First-principles data

* Ba2Mg2OSb2 (P63/mmc, #194), v_Sb^{0}, 42-atom simulation cell, with respect to the elemental phases: WC (remark: doubtful: it includes the strain energy of another functional's geometry) ΔE_f 3.6 eV
* RhBiSe (P213), (001) surface, 9.4 Å film: HSE06 calculated bandgap 0.3 eV
* Cu2F6La (C2/m, #12), (1 1 0) slab, 7.4 Å thin film: r2SCAN net magnetization 0.1 μ_B/atom
* monoclinic AlNbO4, (0 0 1) slab, 12.3 Å thin film: HSE06@PBE E_vac − E_CBM 2.8 eV
* Ge3O14Sc4Si (P1, #1): PBEsol formation enthalpy -2.8 eV/atom
* Ba2InPd4Sn3 (P-4m2, #115), v_Pd^{0} (site 2 of 3), 30-atom supercell: HSE06 density of electronic states g(E) within roughly 0.4 eV on either side of the Fermi level 0.498 states/eV per atom
* Nb2Ta8Zr, (001) slab, ~7 Å thick, indexed on the ordered crystal's axes: HISS density of electronic states g(E) within roughly 0.2 eV on either side of the Fermi level 0.787 states/eV per atom
* Fe4P2Sc (P42/mnm, #136), (0 0 1) slab, 5.3 Å thin film: r2SCAN net magnetization 1.5 μ_B/atom
* Ta5W2 (R-3m, #166), (0001) slab, 13.0 Å thin film: r²SCAN+rVV10 surface energy γ 3.8 J m-2
* Ag2STe (Cmc21, #36), (1 1 0) slab, 12.2 Å thin film: HSE06 valence band maximum below the vacuum level 4.6 eV
* chalcopyrite CuInS2 (I-42d, #122): HSE06 calculated bandgap 1.3 eV; vs expt.: band gap 1.5 eV (optical absorption and thermoreflectance)
* Mn3Te8V, Cr_Mn in a sheet, site fraction 1/9: PBEsol (remark: doubtful) total spin magnetic moment of the cell 25.87 μ_B
* N2OZr2 (C2/m, #12), (1 1 0) slab, 11.7 Å thin film: HSE06 average nearest-neighbor distance 2.018 angstrom, height difference between the highest and lowest nuclei in the film 11.15 angstrom, closest atom–atom distance 1.903 angstrom
* In4Se3S (Pmm2): HSE06+D3(BJ) calculated widest band gap in the vicinity of the Fermi level 1.249 eV, calculated energy of the lowest unoccupied state relative to the highest occupied state 1.249 eV
* Hf3NbN4 (R-3m), (11-20) surface, 7.9 Å film: r²SCAN+rVV10 density of electronic states g(E) within roughly 0.2 eV on either side of the Fermi level 0.512 states/eV per atom
* Mo5V4 (C2/m, #12), Va_Mo^{0} (site 2 of 3), V-rich environment, 36 atoms per supercell: HSE06 (remark: doubtful: it includes the strain energy of another functional's geometry) ΔE_f 3.9 eV
* Sc2Cu2In (P4/mbm): optB86b-vdW (remark: doubtful: it includes the strain energy of another functional's geometry) formation enthalpy -0.4 eV/atom
* AlB2-type B2Mg (P6/mmm, #191), Zn_Mg, site fraction 1/24: r²SCAN+rVV10 substitution energy 1.3 eV
* CaCo4N4Sr (I422, #97): PBEsol+DMFT largest persistent d-electron local moment in the paramagnet 0.094 μ_B, largest instantaneous d-electron local moment 1.502 μ_B, ratio of the quasiparticle effective mass to the band mass 1.353
* Mo2RuV3 (Cmmm, #65), (0 1 0) slab, 6.4 Å thin film: SG4 density of electronic states g(E) within roughly 0.2 eV on either side of the Fermi level 1.104 states/eV per atom
* Ag2S5Sr2Zr (C2/m, #12), (0 1 0) slab, 7.7 Å thin film: TASK valence band maximum below the vacuum level 5.5 eV
* BaCoSi (P4/nmm, #129): HSE03 calculated bandgap 0.0 eV
* Al2GaP3 (P3m1, #156), Al_P^{0} (site 2 of 6), 48-atom supercell: HSE06 (remark: doubtful) calculated widest band gap in the vicinity of the Fermi level 0.600 eV, total spin magnetic moment of the cell 0.500 μ_B, maximum site-projected spin moment 0.050 μ_B
* Ce2Ni2Sn (Immm, #71), (0 1 0) slab, 8.6 Å thin film: PBEsol density of electronic states g(E) within roughly 0.2 eV on either side of the Fermi level 2.096 states/eV per atom, spin polarization ratio near the Fermi energy 38.41 %, maximum site-projected spin moment 0.548 μ_B
* KTe2Tl (I4/mcm, #140), As_Te, site fraction 1/16: PBEsol substitution energy 1.5 eV
* CHf2Pb MAX phase, N_C, site fraction 1/8: TM (remark: doubtful: it includes the strain energy of another functional's geometry) substitution energy -1.1 eV
* AgCuF6 (C2, #5): vdW-DF2 calculated bandgap 0.0 eV
* AlAsO4 (P21): r²SCAN+D4 formation enthalpy -2.2 eV/atom; vs expt.: AlAsO4 (P3121): formation enthalpy -1431.1 kJ/mol, or -2.4721 eV/atom (298.15 K)
* Mg2O3Zn (Ama2, #40): B1WC calculated widest band gap in the vicinity of the Fermi level 3.507 eV, calculated energy of the lowest unoccupied state relative to the highest occupied state 3.507 eV
* AuCl2K (P63/mmc, #194): MS1 electron effective mass m* 0.73 m0
* BaKSb (P63/mmc, #194), (11-20) slab, 8.9 Å thin film: r2SCAN average nearest-neighbor distance 3.514 angstrom, height difference between the highest and lowest nuclei in the film 6.384 angstrom, closest atom–atom distance 3.363 angstrom
* MgSe7Zn6 (R3m, #160): r2SCAN cell length a 4.031 angstrom, unit-cell parameter c 69.29 angstrom